| crystal | symmetry | system | theory | remark | static dielectric constant | expt. |
|---|---|---|---|---|---|---|
| CdTlP3O6 | R3 | - | PBEsol | - | 9 | - |
| Li₃H₂F | P3̄m1, no. 164 | - | PBEsol | - | 11 | - |
| BaO₂ (barium dioxide) | Cmcm, no. 63 | - | r2SCAN | - | 8 | BaO2 (I4/mmm): static permittivity 10.7 (298 K, at 2 MHz) |
| NaLiAg2HfS4 | P-42m | +2% biaxial strain in the (001) plane | PBEsol | - | 7 | - |
| wurtzite BP | P63mc | -2.4% uniaxial strain along [0001] | PBEsol | - | 9 | unstrained BP (F-43m): static permittivity 11 |
| SrCaNBr | P3̄m1, no. 164 | - | r2SCAN | - | 13 | - |
| NaAgCdSnS₄ | I4̄, no. 82 | same cell size and shape as NaAgZnSnS₄ | PBEsol | doubtful | 9 | - |
| K2SeS | P63mc | +4.5% biaxial strain in the (0001) plane | PBEsol | doubtful | 9 | - |
| AgCuCdSiS₄ | I4̄, no. 82 | - | r2SCAN | doubtful | 9 | - |
| strontium lead selenide SrPb₃Se₄ | Cmmm, no. 65 | - | PBEsol | doubtful | 80 | - |
| Li₃P (trilithium phosphide) | Pm3̄n, no. 223 | - | PBEsol | doubtful | 17 | - |
| beryllium zinc sulfide BeZnS₂ | P4̄m2, no. 115 | - | PBEsol | - | 8 | - |
| calcium scandium zirconium oxide CaSc₂ZrO₆ | R3, no. 146 | sheared by +2.4% between the [112̄0] and [0001] axes | PBEsol | - | 19 | - |
| lutetium indium gallium nitride Lu₂In₂GaN₅ | R3̄m, no. 166 | - | PBEsol | doubtful | 44 | - |
| Na2ZnSiSe4 | I-42m | - | r2SCAN | - | 13 | - |
| CaInO₂I | C2/m, no. 12 | - | PBEsol | - | 10 | - |
| Hf2SnTiO8 | Cmm2 | - | r2SCAN+D3(BJ)-ATM | - | 37 | - |
| K₃Na₃SbAs₂H₃ | R3, no. 146 | - | PBEsol | doubtful | 14 | - |
| thallium zirconium fluoride Tl₂ZrF₆ | P3̄m1, no. 164 | pressure: 2.5 GPa | SOGGA | - | 21 | - |
| InAl4P4Sb | R3m | - | PBEsol | doubtful | 12 | - |
| K₆Au₂IBr₃ | C2, no. 5 | - | r2SCAN | - | 5 | - |
| GeHfO₃ | P2₁/m, no. 11 | - | PBEsol | - | 25 | - |
| radium strontium bromide RaSrBr₄ | R3̄m, no. 166 | - | PBEsol | - | 8 | - |
| magnesium cadmium zinc telluride Mg₂CdZnTe₄ | P4̄m2, no. 115 | - | r2SCAN | - | 9 | - |